Computed values

Task: estimate the TM result for CuCrO2 [P63/mmc] (+1.5% biaxial strain in the (0001) plane, other dimensions held).
Answer: largest single-site spin moment (m_max) 2.833 μ_B
Experimentally, CuCrO2 (R-3m) has an ordered moment of 2.8 μB (for Cr, give or take 0.2, the largest moment of an elliptical helix, at 5 K, by neutron diffraction, on a single crystal).